Computed values

Li12BiNb3O16 (R3m, #160) by r²SCAN => shear modulus 60 GPa, Young's modulus 149 GPa
NaGe28MoTe6Se24 (P1) by r²SCAN (remark: the magnetic order is undecided) => largest atomic moment 2.09 μB, magnetisation 0.02 T, lead of parallel spins over the best other order 0.0 meV per magnetic atom
LaMg2Si2 (P4/mmm, #123) by r²SCAN => volume 21.7 Å³ per atom
Hf9V11Si10 (Pmm2, #25), (102)-oriented surface by r²SCAN => surface energy 2.62 J/m²
Hf3TiO6 (Cmm2) by r²SCAN => energy of formation -3.28 eV per atom
Ca4Ga6O12(O2) (Fmm2, #42) by HSE06 => calculated least direct gap 4.24 eV, calculated band gap with spin-orbit coupling 4.24 eV, density 3.51 g/cm³, energy above competing phases 24 meV/atom
Ag2MgSn2Cl8 (Pnn2, #34) by r²SCAN+rVV10 => hole mass in the heaviest direction 3.63 mₑ, holes' distance to the next band at their edge 0.14 eV, holes' least distance to the next band, among the states near their edge 0.00 eV, distance from the holes' edge to the other spin's 0.00 eV
SrCa2Ru4Si4 (I4mm, #107) by r²SCAN => volume 19.4 Å³ per atom
TiVO4F·H2O (P1) by r²SCAN+D4 => volume 10.2 Å³ per atom
Lu4AuTa11O36 (P-1) by r²SCAN => net moment 0.00 μB per atom
ordered Ba0.5Ca0.5O (R-3m, #166) by r²SCAN => electronic permittivity 3.84, lowest optical vibration at Γ 99 cm⁻¹, highest vibration at Γ, with the longitudinal shift 489 cm⁻¹
NaCoNiAl3Si (P4/nmm, #129) by r²SCAN => energy of formation -0.37 eV per atom
MoCd7As16 (I222, #23), (211)-oriented surface by r²SCAN (remark: may be polar) => surface energy 0.43 J/m²
CrVO4-type InPO4 by r²SCAN => density 4.78 g/cm³, energy above competing phases -60 meV/atom, cohesive energy 5.11 eV/atom [lab value: density 4.9 g/cm³]
Sc2SiTe (R-3m), (10-14) surface by r²SCAN => surface energy 0.67 J/m²
Ba3PoS2 (P63/mmc) by r²SCAN+rVV10 => energy of formation -2.20 eV per atom
PdSn2 (F-43m) by r²SCAN => volume 22.6 Å³ per atom [lab value: PdSn2 (I41/acd): volume 21.37 Å³/atom (diffraction)]
ScV3O9 (C2/c, #15) by r²SCAN => energy of formation -2.79 eV per atom
CaAlGeN3 (P21, #4) by HSE06 => calculated least direct gap 4.68 eV
BPH (Cm, #8) by HSE06 => calculated least direct gap 2.97 eV
Li2NdCuOSeS (Pmmn, #59) by HSE06 (remark: 4f levels left out) => calculated band gap 3.08 eV
MgPt2Al (Fm-3m, #225), (221)-oriented surface by r²SCAN => surface energy 1.34 J/m²
rhombohedral LaAlO3 (R-3c), face: (0 1 2) by PBEsol => share of the equilibrium shape on {012} 0.0 %
YCu3Au2 (R3m, #160) by r²SCAN => density 11.72 g/cm³, energy above competing phases 48 meV/atom, cohesive energy 4.19 eV/atom, states at Fermi level 0.45 per eV per atom